Computed values

| formula | space group | case | observed | theory | result |
|---|---|---|---|---|---|
| Al3B5N8 | Imm2, #44 | 4.5 GPa | - | rev-vdW-DF2 | a-axis length 2.688 Å; b 22.76 Å; length of lattice vector c 4.839 Å; crystal density 2.771 g/cm3; ⟨dNN⟩ 1.518 Å; minimum distance from N to its nearest neighbors 1.364 Å |
| LiScS2 | R-3m, #166 | - | a = 3.687 Å (powder diffraction) | DFT-PBEsol | a-axis length 3.649 Å; length of lattice vector c 17.99 Å; crystal density 2.786 g/cm3; ⟨dNN⟩ 2.573 Å |
| OsSbS | P21/c | - | density 10.35 g/cm³ (arsenopyrite type, 298 K, X-ray density) | DFT-PBEsol | a-axis length 6.212 Å; b 6.133 Å; length of lattice vector c 6.220 Å; crystal density 10.38 g/cm3; ⟨dNN⟩ 2.420 Å; β angle of the conventional unit cell 111.6 degrees |
| B6P | R-3m | - | a = 5.992, c = 11.861 Å (rhombohedral, ceramic, hexagonal setting, powder X-ray diffraction), density 2.6 g/cm³ (rhombohedral) | DFT-PBEsol | a-axis length 5.971 Å; length of lattice vector c 11.79 Å; crystal density 2.623 g/cm3; ⟨dNN⟩ 1.762 Å; minimum distance from P to its nearest neighbors 1.909 Å; distance from phosphorus to the furthest atom in its first coordination sphere 1.909 Å |
| GaAl5PAs5 | P3m1, #156 | -0.75% (0001) biaxial strain | - | DFT-PBE | a-axis length 3.714 Å; length of lattice vector c 18.33 Å; crystal density 4.627 g/cm3; ⟨dNN⟩ 2.618 Å; minimum distance from P to its nearest neighbors 2.571 Å; distance from phosphorus to the furthest atom in its first coordination sphere 2.579 Å |
| TaNbP2 | Pc | -1.5% biaxial strain in the (001) plane | - | DFT-PBEsol | a-axis length 4.620 Å; b 4.620 Å; length of lattice vector c 6.175 Å; crystal density 9.125 g/cm3; ⟨dNN⟩ 2.502 Å; minimum distance from Nb to its nearest neighbors 2.503 Å |
| In2GaAlO6 | R3, #146 | - | - | DFT-PBE | a-axis length 5.290 Å; length of lattice vector c 13.94 Å; crystal density 6.226 g/cm3; ⟨dNN⟩ 1.996 Å |
| MgCdS2 | P3m1, #156 | - | - | DFT (LDA) | a-axis length 4.037 Å; length of lattice vector c 6.519 Å; crystal density 3.625 g/cm3; ⟨dNN⟩ 2.446 Å |
| ZrSnSe4 | P-3m1, #164 | - | - | PBE+D3(BJ) | a-axis length 3.782 Å; length of lattice vector c 24.11 Å; crystal density 5.846 g/cm3; ⟨dNN⟩ 2.702 Å; minimum distance from Se to its nearest neighbors 2.691 Å; distance from selenium to the furthest atom in its first coordination sphere 2.713 Å |
| Bi4S3Se3 | - | sheet | - | DFT-PBE | a-axis length 4.116 Å; b 7.121 Å; ⟨dNN⟩ 2.826 Å; thickness d from the bottommost to the topmost atom 7.115 Å |
| Sm2TiAlO6 | P4/mmm, #123 | 4.5 GPa | - | DFT-PBE | a-axis length 3.831 Å; length of lattice vector c 7.608 Å; crystal density 7.011 g/cm3; ⟨dNN⟩ 2.043 Å; minimum distance from O to its nearest neighbors 1.869 Å; distance from oxygen to the furthest atom in its first coordination sphere 1.935 Å |
| Ba3ZrTi2O9 | Pmm2, #25 | +3.6% (001) biaxial strain | - | DFT-r2SCAN | a-axis length 4.224 Å; b 12.54 Å; length of lattice vector c 4.048 Å; crystal density 5.755 g/cm3; ⟨dNN⟩ 2.150 Å; minimum distance from Zr to its nearest neighbors 2.020 Å |
| HoMn4Al8 | I4/mmm, #139 | - | - | DFT-PBE | a-axis length 8.822 Å; length of lattice vector c 5.025 Å |
| TiVO3 | R3c | at 5 GPa | - | DFT-PBEsol | a-axis length 4.893 Å; length of lattice vector c 13.95 Å; crystal density 5.057 g/cm3; ⟨dNN⟩ 1.957 Å; average of the 6 shortest interatomic distances from the V site 1.985 Å |
| lead iodide | - | sheet | - | DFT-PBEsol | a-axis length 4.539 Å; ⟨dNN⟩ 3.214 Å; thickness d from the bottommost to the topmost atom 3.724 Å |
| HfTa2NbC4 | I4/mmm | +0.75% biaxial strain in the (110) plane | - | DFT-PBEsol | a-axis length 4.487 Å; length of lattice vector c 9.022 Å; crystal density 12.46 g/cm3; ⟨dNN⟩ 2.243 Å; minimum distance from C to its nearest neighbors 2.243 Å; distance from carbon to the furthest atom in its first coordination sphere 2.257 Å |
| AlInGa6Sb6As2 | Imm2, #44 | - | - | DFT-r2SCAN | a-axis length 8.605 Å; b 8.609 Å; length of lattice vector c 12.18 Å; crystal density 5.300 g/cm3; ⟨dNN⟩ 2.594 Å; minimum distance from Sb to its nearest neighbors 2.621 Å |
| Sr2MnS4 | I4/mmm, #139 | +3.6% (001) biaxial strain | - | DFT-PBEsol | a-axis length 4.700 Å; length of lattice vector c 14.40 Å; crystal density 3.741 g/cm3; ⟨dNN⟩ 2.494 Å; minimum distance from Sr to its nearest neighbors 2.884 Å; distance from strontium to the furthest atom in its first coordination sphere 3.341 Å |
| GeSi2N4 | Pm, #6 | - | - | DFT-PBEsol | a-axis length 7.740 Å; b 2.966 Å; length of lattice vector c 7.768 Å; crystal density 3.962 g/cm3; ⟨dNN⟩ 1.749 Å; β angle of the conventional unit cell 119.7 degrees |
| ZnGeNAs | P3m1 | at 2.5 GPa | - | DFT-PBE | a-axis length 3.508 Å; length of lattice vector c 6.308 Å; crystal density 5.605 g/cm3; ⟨dNN⟩ 2.127 Å; minimum distance from As to its nearest neighbors 2.405 Å; distance from arsenic to the furthest atom in its first coordination sphere 2.475 Å |
| antimony telluride | - | sheet | - | DFT-PBEsol | a-axis length 4.227 Å; ⟨dNN⟩ 3.005 Å; thickness d from the bottommost to the topmost atom 7.333 Å |
| Sc2InN3 | C2/m, #12 | C2/m-ordered, unlike-pair fraction 44% | - | DFT-PBEsol | a-axis length 16.59 Å; b 3.220 Å; length of lattice vector c 5.533 Å; crystal density 5.857 g/cm3; ⟨dNN⟩ 2.233 Å; β angle of the conventional unit cell 108.8 degrees |
| Gd3BWO9 | P63, #173 | - | a = 8.565, c = 5.403 Å (hexagonal, 300 K, powder XRD) | PBE+U | a-axis length 8.700 Å; length of lattice vector c 5.486 Å |
| HfVS4 | P-6m2 | +0.8% biaxial strain in the (0001) plane | - | PBE+D3(BJ) | a-axis length 3.368 Å; length of lattice vector c 11.71 Å; crystal density 5.167 g/cm3; ⟨dNN⟩ 2.463 Å; minimum distance from V to its nearest neighbors 2.410 Å; distance from vanadium to the furthest atom in its first coordination sphere 2.410 Å |